Computed values

crystal  space group  system  functional  result  experimental value
AlBP2  R3m  at 6 GPa  mBEEF  calculated smallest valence-to-conduction band gap at the same k-point 2.180 eV  -
TlIrZrMg  F-43m  -  DFT (LDA)  calculated smallest valence-to-conduction band gap at the same k-point 1.120 eV  -
KIrS2  R3m  -1.5% uniaxial strain along [0001]  DFT-PBEsol  calculated smallest valence-to-conduction band gap at the same k-point 1.286 eV  -
rhombohedral Al4C3  R-3m  under biaxial strain of +2% in the (10-10) plane  DD-r2SCANH  calculated smallest valence-to-conduction band gap at the same k-point 3.062 eV  -
SnS  Cmc21  -  rev-vdW-DF2  calculated smallest valence-to-conduction band gap at the same k-point 0.884 eV  SnS (orthorhombic, Pnma): smallest direct gap 1.3 eV (bulk)
InScF4  C2/c  -  DFT-HSE06  calculated smallest valence-to-conduction band gap at the same k-point 3.771 eV  -
half-Heusler PtHfGe  -  -  B3PW91  calculated smallest valence-to-conduction band gap at the same k-point 2.344 eV  -
InAlN2  P3m1  -  DFT-HSE06  calculated smallest valence-to-conduction band gap at the same k-point 1.743 eV  Al0.5In0.5N (alloy, wurtzite, P63mc): optical gap 2.56 eV (film, sputtered on sapphire, degenerate n-type 10^20-10^21 cm-3, Burstein-Moss shifted)
AlGa7P8  R3m  -  r2SCANh  calculated smallest valence-to-conduction band gap at the same k-point 2.626 eV  -
chalcopyrite ZnGeAs2  -  +3.6% (110) biaxial strain, out-of-plane dimension fixed  DFT-HSE06  calculated smallest valence-to-conduction band gap at the same k-point 0.456 eV; E(ε) − E(0) 28.79 meV per atom; mean in-plane stress (negative in compression) 5.219 GPa  unstrained ZnGeAs2 (I-42d): band gap 1.16 eV (thermal gap, extrapolated to 0 K, conductivity)
CuRbO  I4/mmm  -  DD-RSH-CAM  calculated smallest valence-to-conduction band gap at the same k-point 4.321 eV  -
stannite SnZnCu2S4  -  +0.75% [100] uniaxial strain  r2SCAN+D3(BJ)-ATM  calculated smallest valence-to-conduction band gap at the same k-point 0.350 eV  -
InGa3P2As2  R3m  +1.12% shear strain between [0001] and [1-100]  DD-r2SCANH  calculated smallest valence-to-conduction band gap at the same k-point 1.062 eV  -
wurtzite ZnO  -  -  DFT-HSE06  calculated smallest valence-to-conduction band gap at the same k-point 2.512 eV  band gap 3.35 eV (wurtzite, 300 K, direct)
MgSO4  I-4  +1% [001] uniaxial strain  B1WC  calculated smallest valence-to-conduction band gap at the same k-point 7.424 eV; E(ε) − E(0) 0.013 meV per atom; uniaxial tensile stress (negative in compression) 0.184 GPa  -
PbCd2S2Se  P1  -  PBEsol0  calculated smallest valence-to-conduction band gap at the same k-point 2.403 eV  -
NbTaGa2Ba2O10  P-1  under biaxial strain of +1.2% in the (001) plane  DD-r2SCANH+SOC  calculated smallest valence-to-conduction band gap at the same k-point 5.742 eV  -
Cs4Cu4Te3Se  Cm  -1.5% uniaxial strain along [100]  GW (G₀W₀@PBEsol)  calculated smallest valence-to-conduction band gap at the same k-point 2.465 eV  -
NaBe4As3  P4/mmm  -  DFT-HSE06  calculated smallest valence-to-conduction band gap at the same k-point 1.626 eV  -
B2NP  R3m  under biaxial strain of +0.75% in the (0001) plane  GFN1-xTB (tight binding)  calculated smallest valence-to-conduction band gap at the same k-point 0.899 eV  -
BaAl2S4  I422  -  revTPSS  calculated smallest valence-to-conduction band gap at the same k-point 4.157 eV  BaAl2S4 (cubic, Pa-3): band gap 4.1 eV
Ge3N4  P31c  -  DFT-r2SCAN  calculated smallest valence-to-conduction band gap at the same k-point 2.818 eV  -
Ca2MgS3  Immm  -  DFT-r2SCAN  calculated smallest valence-to-conduction band gap at the same k-point 3.669 eV  -
Mg3N2  P6_3/mmc  under biaxial strain of -0.75% in the (0001) plane  TPSS  calculated smallest valence-to-conduction band gap at the same k-point 1.526 eV  unstrained Mg3N2 (Ia-3): band gap 2.8 eV
Zn2MgS3  Immm  -  DFT-PBEsol  calculated smallest valence-to-conduction band gap at the same k-point 0.519 eV  -
CuAg2AsS4  I-4  -  DFT-HSE06  calculated smallest valence-to-conduction band gap at the same k-point 1.550 eV; mh* (harmonic average over directions) 0.418 m₀  -
ZnGaNO  Pca21  -  DFT-r2SCAN  calculated smallest valence-to-conduction band gap at the same k-point 1.724 eV  -
Sn2Pb2Se2TeS  Cm  -0.8% [010] uniaxial strain  r2SCAN0  calculated smallest valence-to-conduction band gap at the same k-point 1.480 eV; E(ε) − E(0) 0.281 meV per atom; uniaxial tensile stress (negative in compression) -0.343 GPa  -
MoN2  P6_3/mmc  -1.2% [11-20] uniaxial strain  AM05  calculated smallest valence-to-conduction band gap at the same k-point 1.280 eV  -
VTlF6  R-3m  in the unit cell of TlTaF6  DD-RSH-CAM  calculated smallest valence-to-conduction band gap at the same k-point 6.233 eV  -
Al2CS  P-4m2  -  B3LYP  calculated smallest valence-to-conduction band gap at the same k-point 2.877 eV  -
AlInCuLiTe4  I-4  -  HSEsol  calculated smallest valence-to-conduction band gap at the same k-point 2.028 eV  -